First-principles data

* P in +2% strained Si(001) in the presence of H (Δμ = −0.57 eV): VASP (PBE) surface energy (E_surf) 0.836 J/m², clearing threshold in Δμ -0.959 eV, distance in Δμ to the closest phase boundary 0.39 eV
* tetragonal KBa2VO5 [I4/mcm]: r2SCAN meta-GGA density ρ 4.66 g cm⁻³, E_compound − E_competing phases 58 meV atom⁻¹, cohesive energy (E_coh) 5.44 eV per atom
* rhombohedral KHTe [R3m]: HSE06 hybrid DFT calculated band gap 3.47 eV
* orthorhombic Sr2CuNiN2(010) slab [Pmmm], spin-unpolarized: r2SCAN meta-GGA work function Φ 2.26 eV
* hexagonal ZrCoSn(11-21) slab [P-62m]: learned potential, on a structure that it relaxed and DFT didn't E_ads(C) from an ML potential on its own relaxed geometry without DFT relaxation 1.69 eV, MLIP adsorption energy of CH3 at the MLIP-relaxed geometry, without DFT relaxation -0.29 eV, E_ads(C) − E_ads(CH3) (ML potential energies and geometry, not DFT-relaxed) 1.99 eV
* cubic Ca4SiN4 [P-43n], spin-unpolarized: r2SCAN meta-GGA density ρ 3.23 g cm⁻³, cohesive energy (E_coh) 4.78 eV per atom
* AlN: AlN with 1 O and 2 Si added, and 2 Al removed, in charge state −2, structure 1472f3: r2SCAN meta-GGA E − E_initial -2.30 eV
* monoclinic Si7P6S2 [P2/m]: r2SCAN meta-GGA net magnetic moment μ 0.00 μB/atom
* Li2ZrCl6 [R-3], (0001) surface: band alignment in G0W0 (on r2SCAN's bands) G₀W₀ ionisation potential (IP) 9.94 eV, G0W0 electron affinity of the most stable surface 3.63 eV
* surface with Br-Si-O-Si-H dimer units: DFT (PBE) ΔE(strain + steric) 0.18 eV per dimer, IP 5.31 eV
* monoclinic Na3TbCl6 [P2_1/c], element: Na, temperature: 600, vacancies: 2: PET-OMat corrected by r2SCAN+rVV10, by classical dynamics (remark: the mean slope of a curved Arrhenius plot) Na diffusion activation energy Ea (2% of Na sites vacant, MD with a DFT-corrected MLIP) 0.38 eV
* InSnF3 [P212121], (110) surface, against: Si: band alignment in G0W0 (on r2SCAN's bands) G₀W₀ ionisation potential (IP) 6.79 eV, electron affinity χ at the G_0W_0 level 3.04 eV, G0W0 conduction band offset at the most stable surface relative to silicon 1.58 eV, hole barrier height from Si (G0W0, most stable facet) 0.85 eV, lower of the G0W0 electron and hole injection barriers from silicon 0.85 eV
* NpPd2Si2 [I4/mmm]: r2SCAN meta-GGA density ρ 9.65 g cm⁻³, E_compound − E_competing phases -67 meV atom⁻¹, cohesive energy (E_coh) 5.22 eV per atom, Fermi-level density of states 0.56 per eV per atom
* beta-zinc pyrophosphate [C2/m]: r2SCAN+rVV10 net magnetic moment μ 0.00 μB/atom
* KH4F5 [Cmcm]: r2SCAN+rVV10 cell volume per atom 12.3 Å³ per atom
* LuY2Pt [Pnma], compare: mixture: BEEF-vdW against the same mixture ΔE vs. competing-phase mixture (BEEF-vdW) 34 meV atom⁻¹
* GaAs with 40% AlAs, doped with 10^19 cm⁻³ Be, grown at 900 °C with anion share 0.7: our DFT code (r2SCAN) (remark: in holes, at the solubility limit) log₁₀(doping limit/cm⁻³) 20.45
* rhombohedral SrCaHg2O4 [R-3m]: DFT-LDA density ρ 7.00 g cm⁻³
* ZnTe doped to 10^16.89 cm⁻³ with nitrogen and grown at 1000 °C with the anion chemical potential a fraction 0.31 of the way from the anion-poor to the anion-rich limit: VASP (PBEsol) log₁₀ of the free-hole density nh in cm⁻³ 18.61, acceptor ionization energy 0.0447 eV, log₁₀(solubility/cm⁻³) 18.20, supersaturation Δμ -0.343 eV
* SiC: 4H-SiC with 1 C, 2 N and 1 P added, and 3 Si removed, structure dfdfcf: our DFT code (PBEsol) E − E_initial -1.49 eV
* CsZnInF6 [Imma]: r2SCAN meta-GGA enthalpy of formation -2.83 eV per atom
* rhombohedral PbZn2TiO6(10-14) slab [R3]: HSE06, with the vacuum from r2SCAN+rVV10 HSE06 depth of the valence band maximum below the vacuum level 8.08 eV, HSE06 electron affinity 5.47 eV
* Li2SnS3 [C2/c]: HSE06+D3 calculated band gap 2.31 eV; vs experimental value: band gap 2.38 eV
* orthorhombic BaSc4Ru2Sb [Cmcm]: DFT (PBE) enthalpy of formation -0.67 eV per atom
* vaterite-type yttrium borate [C2/c]: DD-r2SCANH with spin-orbit coupling calculated band gap 8.78 eV
* orthorhombic KCaBi2O6 [Pmc2_1]: r2SCAN meta-GGA enthalpy of formation -1.64 eV per atom
* germanium (dopant: gallium, concentration: 10^20.02 atoms/cm³, growth temperature: 850 °C): VASP (PBEsol with hybrid band edges) log₁₀ of the free-hole density nh in cm⁻³ 20.02, log₁₀ of the charge carried by compensating defects in e per cm³ 13.11, log₁₀(solubility/cm⁻³) 20.63, supersaturation Δμ -0.411 eV
* CaAl6 [P42/mnm], interstitial H: r2SCAN meta-GGA binding energy Eb of one inserted H atom -0.24 eV, relaxation volume of one H interstitial 2.4 Å3, difference in total cell magnetic moment (with minus without one interstitial H atom) 0.00 μ_B
* trigonal K3BiAs6Se12 [P-3]: HSE06 hybrid DFT calculated smallest direct gap 2.08 eV
* Ag(100)|NiO|MgO at −0.3% strain: our DFT code (PBE) work function 3.52 eV, energy of ordering (ΔE_order) 150 meV, thickness-integrated film stress 1.97 N/m, separation work 0.842 J/m²
* AlB2-type uranium disilicide(10-11) slab: DFT (PBE) work function Φ 3.97 eV; vs experimental value: USi2 (phase not stated): work function 3 eV (thermionic emission)
* H/Ge2/CN under 3% tensile strain at a hole density of 1.45×10¹³ cm⁻²: r2SCAN meta-GGA Stark contribution to the band-gap shift -34 meV, voltage on the gate -1.45 V